Calculated properties

fluorite-type lead(II) fluoride, (001)-plane biaxial strain: -1.2% | PBEsol (remark: doubtful) | hole effective mass m_h* harmonically averaged over directions 3.917 m₀
Ba₂TiSnO₆ [Pmm2] | PBE (remark: doubtful) | hole effective mass m_h* harmonically averaged over directions 1.136 m₀
monoclinic indium monoselenide | LDA | hole effective mass m_h* harmonically averaged over directions 0.212 m₀; vs measured: InSe (gamma-rhombohedral, R3m): hole mass = 0.17 m_e (along c, quoted measured value from earlier work)
Pb₆SeTe₅ [P2/m] | PBE (remark: doubtful) | hole effective mass m_h* harmonically averaged over directions 0.115 m₀
InGa₂Al₂P₅ [Imm2], (010)-plane biaxial strain: -2.4% | revTPSS | hole effective mass m_h* harmonically averaged over directions 0.285 m₀
gamma-silicon nitride | revPBE (remark: doubtful) | hole effective mass m_h* harmonically averaged over directions 0.748 m₀
PbZn₄SeTe₄ [R3m] | r2SCAN | hole effective mass m_h* harmonically averaged over directions 0.344 m₀
InGaAl₄As₆ [C222] | r2SCAN+D4 | hole effective mass m_h* harmonically averaged over directions 0.237 m₀
SrAl₂Se₄ [Cccm], lattice fixed to that of SrGa₂Se₄ | vdW-DF-cx (remark: doubtful) | hole effective mass m_h* harmonically averaged over directions 0.688 m₀
HfZrTi₂O₈ [Imm2], (001)-plane biaxial strain: +1.6% | PBEsol | hole effective mass m_h* harmonically averaged over directions 2.768 m₀ | strain energy 5.910 meV/atom | mean in-plane stress σ_∥ (positive = tensile) 5.317 GPa
CsRb₃Se₆ [Cm] | LDA | hole effective mass m_h* harmonically averaged over directions 1.376 m₀
AlCdInO4 [R3m] | PBE | hole effective mass m_h* harmonically averaged over directions 2.912 m₀